DFT results

rhombohedral Ni3MgF8 (No. 166), 2D sheet, 2-layer slab | HSE03 | E_vac − E_VBM: 9.52 eV
CsRb3Mg4P4 (I4mm) | PET-OMat-S (machine-learned potential) | atomic volume: 28.2 Å^3/atom
Ta2O5 (Pmmn), As substituting for O (site 1 of 3), 10% As | PBEsol+SOC (remark: doubtful: the moment doesn't fit the electron count, so bands are partly filled on this k-mesh) | cell spin magnetic moment: 0.710 Bohr magnetons | max. atomic spin moment ms: 0.247 Bohr magnetons | maximum absolute site-resolved orbital moment m_orb: 0.002 Bohr magnetons
rhombohedral ZnZr2N (No. 166), titanium on the zirconium site (Ti_Zr), site fraction 1/14 | hybrid DFT (HSE06) | mean density of states in a window of roughly ±0.4 eV centred on EF: 0.350 states/eV per atom
orthorhombic Zn3Ir3Mg2 (No. 38) | BLYP | mean density of states in a window of roughly ±0.4 eV centred on EF: 0.523 states/eV per atom
Ti6NbBi (Amm2), neutral Ti vacancy (site 3 of 4), 32-atom cell, from the pure elements | DFT (LDA) (remark: doubtful: it includes the strain energy of another functional's geometry) | energy of formation: 2.17 eV
SbTeBr (P3m1), sheet, 1 layer | HSE06+D3(BJ) | calculated band gap Eg: 1.91 eV
cubic Mn4CrW (No. 216) | DFT (r2SCAN) | mean density of states in a window of roughly ±0.4 eV centred on EF: 1.292 states/eV per atom
Ba2TbSbO6 (Fm-3m), (110) surface, 6.0 Å film | PBEsol+SOC | surface energy: 1.38 J/m^2
orthorhombic Al2Ga3InP6 (No. 21), boron on the aluminum site (B_Al), site fraction 1/4 | TPSSh | calculated largest energy gap near the Fermi level: 1.907 eV | calculated E_gap (HOMO-LUMO): 1.907 eV
K2NaRhF6 (Fm-3m), (110) surface, 11.8 Å film | r2SCAN+SOC (remark: doubtful: it includes the strain energy of another functional's geometry) | surface energy: 0.50 J/m^2
cubic SnTa3 (No. 223), sodium on the tantalum site (Na_Ta), site fraction 1/24 | hybrid DFT (HSE06) (remark: doubtful: it includes the strain energy of another functional's geometry) | ΔE_sub: 2.51 eV
triclinic CaGe2O5 (No. 2), barium on the calcium site (Ba_Ca), site fraction 1/4 | SCAN+rVV10 | calculated largest energy gap near the Fermi level: 3.050 eV | calculated E_gap (HOMO-LUMO): 3.050 eV
triclinic SnInSe3 (No. 2), neutral tin self-interstitial (Sn_i), cell size N_atoms = 30 | DFT (r2SCAN) (remark: doubtful: the average over energy may be far from the value at the Fermi level itself, and can even change the other way) | mean density of states in a window of roughly ±0.4 eV centred on EF: 0.181 states/eV per atom
rhombohedral GeAs2Te4 (No. 166), iron on the germanium site (Fe_Ge), doped with 14.3% iron | HISS (remark: doubtful: the k-points may have missed a band edge, or a crossing of bands) | calculated largest energy gap near the Fermi level: 1.062 eV | calculated E_gap (HOMO-LUMO): 1.062 eV
ilmenite-type magnesium metagermanate (No. 148), niobium on the germanium site (Nb_Ge), site fraction 1/8 | CAM-B3LYP (remark: doubtful) | calculated largest energy gap near the Fermi level: 5.081 eV; vs expt.: undoped MgGeO3 (Pbca): optical gap 5.68 eV (polycrystal, 295 K, diffuse reflectance)